Crystal & Symmetry & System & Theory & Volume [Å³/atom] & measured \\
\hline
CsCl-type PdLi & Pm-3m & +2% biaxial strain in the (001) plane & r2SCAN meta-GGA & 13 & unstrained PdLi (Pm-3m): volume = 13.31 Å³/atom (diffraction) \\